DFT results

At the r2SCAN level, Lu2MnNi3Ge4 (space group C222) shows a ν_VRH of 0.296, a longitudinal sound velocity v_l (polycrystalline) of 4.890 km/s, a polycrystalline transverse sound velocity of 2.632 km/s and a Debye temperature derived from elastic moduli of 351.2 K.
At the PBEsol level, face-centered cubic Au shows a ν_VRH of 0.433, a longitudinal sound velocity v_l (polycrystalline) of 3.290 km/s, a polycrystalline transverse sound velocity of 1.128 km/s and a Debye temperature derived from elastic moduli of 148.5 K. Measurements on it find a Poisson's ratio of 0.42, a longitudinal speed of sound of 3.24 km/s (polycrystal, 295 K), a transverse speed of sound of 1.2 km/s (approximate) and a Debye temperature of 162 K (fcc).
According to PBEsol, AsNaSr (space group #216) has a ν_VRH of 0.264, a longitudinal sound velocity v_l (polycrystalline) of 4.024 km/s, a polycrystalline transverse sound velocity of 2.279 km/s and a Debye temperature derived from elastic moduli of 242.0 K.
According to PBEsol, Cl₆Cs₂Si (space group #225) has a ν_VRH of 0.275, a longitudinal sound velocity v_l (polycrystalline) of 2.538 km/s, a polycrystalline transverse sound velocity of 1.414 km/s and a Debye temperature derived from elastic moduli of 152.8 K.
According to PBEsol, AgC₂Cu (space group #12) has a ν_VRH of 0.390, a longitudinal sound velocity v_l (polycrystalline) of 5.424 km/s, a polycrystalline transverse sound velocity of 2.306 km/s and a Debye temperature derived from elastic moduli of 345.5 K.
At the r2SCAN level, Ba₂HfO₆Sc (space group #225) shows a ν_VRH of 0.261, a longitudinal sound velocity v_l (polycrystalline) of 6.182 km/s, a polycrystalline transverse sound velocity of 3.518 km/s and a Debye temperature derived from elastic moduli of 476.5 K.
According to r2SCAN, cubic RuTe₂ (at 3 GPa) has a ν_VRH of 0.228, a longitudinal sound velocity v_l (polycrystalline) of 5.309 km/s, a polycrystalline transverse sound velocity of 3.151 km/s and a Debye temperature derived from elastic moduli of 372.2 K.
According to LDA, Rb2CaMgF6 (space group Fm-3m) has a ν_VRH of 0.271, a longitudinal sound velocity v_l (polycrystalline) of 5.676 km/s, a polycrystalline transverse sound velocity of 3.184 km/s and a Debye temperature derived from elastic moduli of 434.8 K.